Cd2 Hg1 S3 (Imm2) (-1.5% biaxial strain in the (001) plane) was studied in PBE, where its volume equals 26 Å³/atom.
Within MACE-MPA-0 (machine-learned potential), C54 RuAl$_{2}$ is found to have a shear modulus (Hill average) of 100.4 GPa, a Young's modulus (Hill average) of 254.8 GPa, a Poisson's ratio (Hill average) of 0.269, a longitudinal speed of sound in a polycrystal of 7.157 km/s, a transverse speed of sound in a polycrystal of 4.022 km/s and an elastic Debye temperature of 555.1 K. When it is measured, the Debye temperature is 520 K (orthorhombic TiSi2 type, ceramic, from elastic constants, ultrasonic pulse echo).